compound; symmetry; system; observed; functional; remark; result
Cu2ThTi2O7; No. 58; -; -; HSE06; -; "calculated minimum direct band gap 2.01 eV; calculated band gap with SOC 2.00 eV; density 6.29 g/cm3; ΔE vs. competing phases 46 meV atom⁻¹"
RbCuMo2O8; No. 147; -; -; r2SCAN; -; V/N 16.0 Å³ per atom
Lu2O(CO3)2; No. 84; -; -; r2SCAN+rVV10; -; net magnetization 0.00 μ_B/atom
chalcopyrite ZGP; No. 122; -; volume = 20.05 Å³/atom (diffraction); r2SCAN+rVV10; -; V/N 19.7 Å³ per atom
scheelite lutetium orthovanadate; -; ion: O, by: vacancy, directions: 3; -; a learned potential (on structures that it relaxed and DFT didn't); -; ML-potential V_O diffusion barrier E_mig for transport in all three directions 1.12 eV
Ti2FePd; No. 225; -; -; r2SCAN; -; "largest atomic magnetic moment 2.13 μ_B; saturation magnetization 0.02 T; absolute spin polarisation at the Fermi level 45 %; energetic preference for ferromagnetism over the lowest-lying alternative ordering 91 meV per magnetic atom"
HgTe4; No. 152; -; -; r2SCAN+rVV10; -; net magnetization 0.00 μ_B/atom
KSc3O5; No. 62; (100) facet; -; r2SCAN; -; surface energy σ 0.82 J m-2
YNi; Cmcm; -; -; r2SCAN; -; B_0 80 GPa
Ba6Zn6ZrS14; I4/mcm; (301) surface; -; r2SCAN; -; surface energy σ 0.61 J m-2
YVRu2; No. 123; (110) facet; -; r2SCAN; -; work function 3.57 eV
BSe (boron monoselenide); No. 164; -; -; vdW-DF-cx; -; net magnetization 0.00 μ_B/atom
KNaMgSnSe4; No. 13; -; -; r2SCAN+rVV10; -; calculated bandgap energy 1.22 eV
Pr6Y17Mg4Pt7; No. 186; -; -; PBEsol; 4f levels left out; calculated bandgap energy 0.00 eV
Ho3YBe4Si4; No. 164; -; -; r2SCAN; 4f moments left out; net magnetization 0.00 μ_B/atom
Dy9Y6H4O15F11; No. 8; -; -; HSE06; 4f levels left out; calculated band gap with SOC 5.58 eV
CoCuZn2Sb2; No. 122; -; -; r2SCAN+rVV10; -; "shear modulus G 37 GPa; E-modulus 99 GPa"
Zn2P2O7 (zinc diphosphate); No. 15; -; -; HSE06; -; calculated minimum direct band gap 5.95 eV
Be11Al2Si11P24; No. 5; -; -; LAK; -; E_f -0.45 eV atom⁻¹
trirutile Cr2WO6; -; -; volume = 10.28 Å³/atom (diffraction); r2SCAN+U; -; V/N 10.4 Å³ per atom
BaIrAl; P4/nmm; -; -; r2SCAN+rVV10; -; "Wulff-averaged surface energy 0.54 J m-2; percentage of total facet area from the dominant form in the equilibrium morphology 66 %; ECS flatness 3.76; elongation of the equilibrium morphology 1; degree of sphericity of the equilibrium crystal habit 0.69; E_f of a 5 nm nanoparticle -0.428 eV atom⁻¹"
downeyite (selenium(IV) oxide); -; -; -; r2SCAN; -; net magnetization 0.00 μ_B/atom
MgTeO3 (magnesium tellurite); No. 148; -; -; r2SCAN+rVV10; -; V/N 14.6 Å³ per atom
Ruddlesden–Popper Sr3Ti2O7; No. 139; -; band gap = 3.2 eV (layered perovskite); G0W0 from r2SCAN; -; calculated E_g (G0W0) 3.84 eV
Ti4Sb3O2; No. 123; -; -; r2SCAN; -; V/N 19.8 Å³ per atom
Gd10Lu3Sc3O24; No. 148; -; -; r2SCAN; -; "shear modulus G 63 GPa; E-modulus 165 GPa"
Ba8V7O22; C2/m; -; -; r2SCAN+U; -; E_f(V_O) at the surface 5.31 eV
NiPd5; No. 129; -; -; r2SCAN; -; E_f 0.00 eV atom⁻¹
MgIn2SeS3; P41; -; -; HSE06; -; calculated bandgap energy 1.74 eV
Tm6Ni3Zn2; No. 139; -; -; r2SCAN; -; B_0 77 GPa
Ca3Y2Hf7Al2Te5; No. 139; -; -; PBEsol; -; E_f -0.90 eV atom⁻¹
Ho6Ni13Si3; No. 166; -; -; r2SCAN; -; "density 9.36 g/cm3; ΔE vs. competing phases 16 meV atom⁻¹; N(E_F) 0.54 per eV per atom"